Task: estimate the PBE+D3(BJ) result for Mo4SSeTe6 (Pm).
Answer: volume per atom 22.6 Å³ per atom

Q: What does SCAN give for Ta3NbC4 (C2/c)?
A: The near-Fermi-level density of states (DOS, window half-width ≈ 0.4 eV) is 0.320 states/eV per atom.

Q: What does r²SCAN give for Sn6CSi3 (Cm)?
A: The heat of formation is 0.41 eV/atom.

Q: What does PBE give for palladium ditelluride (PdTe2) (P-3m1)?
A: The near-Fermi-level density of states (DOS, window half-width ≈ 0.2 eV) is 0.487 states/eV per atom and the Fermi velocity averaged over the Fermi surface is 6.378 10⁵ m/s.

Task: estimate the PBE+D3(BJ) result for vacancy-ordered double perovskite rubidium hexachlorostannate(IV) (Fm-3m) (uniaxial strain ∥ [110]: +3%).
Answer: average electron effective mass 0.51 m₀

Q: What does PBEsol give for Ni7Ge2Si2 (P3m1) (pressurized to 2 GPa)?
A: The volume per atom is 11.5 Å³ per atom.

Q: What does rev-vdW-DF2 give for Ti2S3Se (P3m1) ((0001) biaxial strain, ε = +1.5%) (remark: doubtful)?
A: The near-Fermi-level density of states (DOS, window half-width ≈ 0.2 eV) is 0.191 states/eV per atom.

Q: What does PBE give for HgZnTe2 (P3m1)?
A: The lowest q = 0 optical phonon frequency ν_opt (minus sign if imaginary) is 45.37 cm-1.

Q: What does MACE-MPA-0 (machine-learned potential) give for CrTi2VC4 (C2/m)?
A: The lowest q = 0 optical phonon frequency ν_opt (minus sign if imaginary) is 154.8 cm-1.

Task: estimate the r²SCAN+D3(BJ) result for orthorhombic Sb2Se3 (Pnma).
Answer: unit-cell parameter a 12.01 angstrom, b-axis lattice constant 3.986 angstrom, cell length c 11.53 angstrom, mass per unit volume 5.783 g/cc, avg. NN distance rNN 2.647 angstrom and minimum distance from Sb to its nearest neighbors 2.600 angstrom
Measurements on Sb2Se3 (Pnma) find a = 11.68 Å (300 K, on the paper's own axes) and a density of 5.81 g/cm³ (orthorhombic, 298 K).

Task: estimate the PBE result for NaZnHBr2 (Pmmm).
Answer: directionally averaged hole effective mass (harmonic mean) 0.855 m₀

Q: What does WC give for a 2D sheet of molybdenum(IV) telluride (MoTe2)?
A: The average in-plane Young's modulus Y2D is 85.96 N/m.

Task: estimate the r²SCAN result for RbCuSe (F-43m).
Answer: lowest q = 0 optical phonon frequency ν_opt (minus sign if imaginary) -69.49 cm-1

Task: estimate the RPBE result for Ti2PtCo (P4/mmm).
Answer: near-Fermi-level density of states (DOS, window half-width ≈ 0.2 eV) 1.359 states/eV per atom

Q: What does PBEsol give for CeLaCo2Si2 (P4mm) ((001) biaxial strain, ε = -1%)?
A: The volume per atom is 18.1 Å³ per atom.

Task: estimate the PBE result for ZrTi2Ni9 (R-3m).
Answer: maximum local spin moment 0.000 μ_B

Task: estimate the PET-OMAD-S (machine-learned potential) result for Li4SrSe2Br2 (P4/mmm) (uniaxial strain ∥ [110]: -0.75%).
Answer: volume per atom 24.9 Å³ per atom

Task: estimate the PET-OMat-S+D3(BJ) (machine-learned potential) result for GaAl6As6Sb (R3m).
Answer: bulk modulus B 68 GPa

Q: What does PBEsol give for NbMnB4 (Pmmm) (-1.5% uniaxial strain along [010])?
A: The volume per atom is 8.3 Å³ per atom.

Task: estimate the PBEsol result for GeSb2Se4 (I-4m2).
Answer: volume per atom 25.4 Å³ per atom

Q: What does HSE06@PBE give for AgYO2 (P63/mmc) ((11-20) biaxial strain, ε = -0.5%)?
A: The calculated VBM–CBM gap is 3.98 eV.

Task: estimate the PBE result for OsAl2 (I4/mmm) ((001) biaxial strain, ε = +1.6%).
Answer: strain component in the direction normal to (001) -1.004 %

Task: estimate the r²SCAN+D3(BJ) result for Sn2GeSi (Pmm2).
Answer: heat of formation 0.13 eV/atom

Task: estimate the HSE06 result for a sheet of ScGe2SbSe5 (-3% biaxial strain in its plane).
Answer: calculated minimum vertical band gap 1.003 eV

Q: What does PBEsol give for ZnSiO3 (R32) (remark: doubtful)?
A: The directionally averaged hole effective mass (harmonic mean) is 1.323 m₀.

Q: What does LDA give for tetragonal yttrium dicarbide (I4/mmm) ((100) biaxial strain, ε = +1%)?
A: The near-Fermi-level density of states (DOS, window half-width ≈ 0.2 eV) is 0.266 states/eV per atom and the Fermi velocity averaged over the Fermi surface is 9.248 10⁵ m/s.

Task: estimate the PBEsol result for Ni4GeSi (P-6m2) (on the lattice of Pt4GeSi).
Answer: avg. NN distance rNN 2.476 angstrom and average Ni-site bond length (first coordination sphere) 2.772 angstrom

Task: estimate the SevenNet-l3i5 (machine-learned potential) result for c-elemental silicon.
Answer: volume per atom 20.4 Å³ per atom
In the lab, it shows a volume of 20.02 Å³/atom (diffraction).

Q: What does EAM (force field) give for AgCuAl2 (P-6m2) ((10-10) biaxial strain, ε = +3%)?
A: The volume per atom is 16.1 Å³ per atom.

Q: What does PBE give for Mg3Zn2O5 (C2/m)?
A: The unit-cell parameter a is 10.05 angstrom, the b-axis lattice constant is 3.031 angstrom, the cell length c is 7.416 angstrom, the mass per unit volume is 4.791 g/cc, the avg. NN distance rNN is 2.129 angstrom and the conventional unit-cell parameter β is 119.5 degrees.

Q: What does PBE give for GaBP2 (R3m) (+1.6% biaxial strain in the (0001) plane, other dimensions held)?
A: The calculated minimum vertical band gap is 1.030 eV.

Q: What does HSE06@PBE give for a 2D sheet of WMoSe3Te?
A: The calculated minimum vertical band gap is 1.889 eV.